| Formula | Space group | System | lab value | Functional | Remark | Result |
|---|---|---|---|---|---|---|
| ZnCdIn4O8 | F-43m | - | - | LDA | - | volume per atom 13 Å³ per atom |
| rhombohedral CuCrS2 (copper chromium disulfide) | #160 | - | CuCrS2 (R3m): band gap = 0.83 eV (nanostructure, UV-vis-NIR absorption) | HSE06 | - | theoretical bandgap energy 1.2 eV |
| orthorhombic Hf4 Nb2 Si8 Ta1 Ti1 | #65 | - | - | r2SCAN | - | theoretical bandgap energy 0.0 eV |
| hexagonal AgCu2Sn intermetallic | #187 | (11-20) face, 6.1 Å film | - | r2SCAN | - | mean nearest-neighbor separation 2.507 angstrom; z_max − z_min of the slab's atomic positions 4.033 angstrom; minimum nearest-neighbour distance 2.405 angstrom |
| tetragonal lead tin oxide (PbSnO2) | #99 | 2D form, 4 layers | - | LDA | - | cleavage energy 0.7 J/m² |
| AlGaN2 | P3m1 | (11-20) surface, 4.7 Å film | - | PBE | doubtful: it includes the strain energy of another functional's geometry | γ_surf 2.1 J/m² |
| tetragonal RuCuAl4 intermetallic | #129 | (100) face, 6.2 Å film | - | WC | doubtful: it includes the strain energy of another functional's geometry | γ_surf 1.6 J/m² |
| trigonal Nb2C (niobium hemicarbide) | #164 | - | Nb2C (β): formation enthalpy = -195 kJ/mol (298.15 K) | LDA | doubtful: it includes the strain energy of another functional's geometry | heat of formation -0.5 eV atom⁻¹ |
| MgMn6Sn3Ge3 | P-6m2 | - | - | PET-OMat-S (machine-learned potential) | - | isotropic shear modulus μ (Hill approximation) 51.64 GPa; Young's modulus (Voigt–Reuss–Hill average) 131.0 GPa; highest zone-center phonon frequency of the computed cell 295.4 cm⁻¹; MgMn6Sn6–MgMn6Ge6 mixing energy (P6/mmm endmembers as reference) 56.32 meV atom⁻¹; isotropic Poisson ratio (VRH) 0.269; polycrystalline P-wave velocity 4.713 km/s |
| Ge2SSe | Pmc21 | sheet, 3 layers | Ge2SSe (alloy, Pnma): ionisation energy = 5.6 eV (XPS) | HSE06@PBE | doubtful | ionization energy 4.7 eV |
| tetragonal titanium tantalum niobium carbide (TiTaNb2C4) | #99 | vanadium replacing Nb (site 2 of 2), 1 in 8 | - | PBEsol | - | DOS near EF (about ±0.4 eV) 0.342 states/eV per atom |
| willemite-II trisilicon tetranitride | - | O replacing N, 1 in 16 | - | PBE+D3(BJ) | doubtful: it includes the strain energy of another functional's geometry | substitution energy 1.2 eV |
| orthorhombic barium aluminum silicide (Ba3Al2Si2) | #71 | (010) face, 12.5 Å film | - | PBEsol | - | DOS near EF (about ±0.2 eV) 0.697 states/eV per atom |
| CrTaN2 | Cm | (010) surface, 6.2 Å film | - | PET-OMat-S (machine-learned potential) | not the ground state | γ_surf 1.3 J/m² |
| tetragonal barium copper mercury sulfide (Ba2CuHgS4) | #123 | Bi replacing Hg, 1 in 4 | - | PBEsol | - | lattice constant a 4.500 angstrom; unit cell dimension c 10.77 angstrom; average distance from the impurity site to the 2 nearest atoms 2.581 angstrom; relative change in volume per atom -2.437 % |
| monoclinic ordered Hf0.5Zr0.5Br2Cl2 | #3 | - | - | PW91 | doubtful: it includes the strain energy of another functional's geometry | HfZrCl8–HfZrBr8 mixing energy (P2 endmembers as reference) -1.681 meV atom⁻¹ |
| monoclinic ordered Al0.25Ga0.75N | #8 | - | - | r2SCAN | - | average distance between Al and its 4 nearest neighbours 1.903 angstrom |
| ZrC (zirconium(IV) carbide) | - | (001) slab, about 9 Å thick | - | PBEsol | - | workfunction 4.0 eV |
| orthorhombic Al1 Ga2 N1 P2(100) surface | #44 | 5.4 Å film | - | PW91 | doubtful: it includes the strain energy of another functional's geometry | γ_surf 1.0 J/m² |
| quartz (silicon(IV) oxide) | #154 | (0001) face, 10.9 Å film | - | PBEsol | - | mean nearest-neighbor separation 1.598 angstrom; z_max − z_min of the slab's atomic positions 9.995 angstrom; minimum nearest-neighbour distance 1.520 angstrom |
| TaGa2Al | - | (100) film, about 8 Å thick, with Sn for the outermost Al | - | PBE | - | DOS near EF (about ±0.2 eV) 0.360 states/eV per atom |
| ferroelectric LiTaO3 | R3c | (11-20) surface, 10.4 Å film | - | PBEsol | - | electron affinity (EA) 3.3 eV |
| tetragonal molybdenum arsenide (Mo5As4) | #87 | neutral Mo-site vacancy (12-fold site), 27-atom cell | - | r2SCAN | - | DOS near EF (about ±0.4 eV) 0.544 states/eV per atom |
| orthorhombic ordered Zr0.5Ti0.5C(010) surface | #59 | 9.1 Å film | - | MACE-MPA-0 (machine-learned potential) | - | γ_surf 2.0 J/m² |
| hexagonal TiNiCd intermetallic | #189 | - | - | WC | - | DOS near EF (about ±0.4 eV) 0.941 states/eV per atom |
| ZnPb | P4/mmm | - | - | MACE-MPA-0 (machine-learned potential) | doubtful: this method may have relaxed the cell to another structure than the given one | compression modulus 39 GPa |
| monoclinic ordered Ge0.5Si0.5O2 | #5 | - | - | PBE | - | D_calc 2.659 g cm⁻³; mean nearest-neighbor separation 1.684 angstrom; lattice constant a 12.67 angstrom; b 5.097 angstrom; unit cell dimension c 8.736 angstrom; angle between the a and c axes of the conventional cell 133.1 ° |
| SrAg2As2 | P4/nmm | (100) surface, 11.0 Å film | - | PBEsol | - | mean nearest-neighbor separation 2.718 angstrom; z_max − z_min of the slab's atomic positions 9.330 angstrom; minimum nearest-neighbour distance 2.528 angstrom |
| trigonal B1 Ga1 P2(11-20) surface | #156 | 7.0 Å film | - | HSE06 | - | theoretical bandgap energy 1.6 eV |
| vacancy-ordered double perovskite cesium hexachloroplatinate(IV) | #225 | - | - | PBEsol | - | heat of formation -1.3 eV atom⁻¹ |
| tetragonal AlPO4 (aluminium orthophosphate) | #82 | - | AlPO4 (P3221): volume = 12.88 Å³/atom (298 K, diffraction) | PBEsol | - | volume per atom 16 Å³ per atom |
| tetragonal ordered Hf0.5Ti0.5O2(110) surface | #109 | 4.7 Å film | - | PBEsol | - | mean nearest-neighbor separation 1.854 angstrom; z_max − z_min of the slab's atomic positions 4.177 angstrom; minimum nearest-neighbour distance 1.813 angstrom |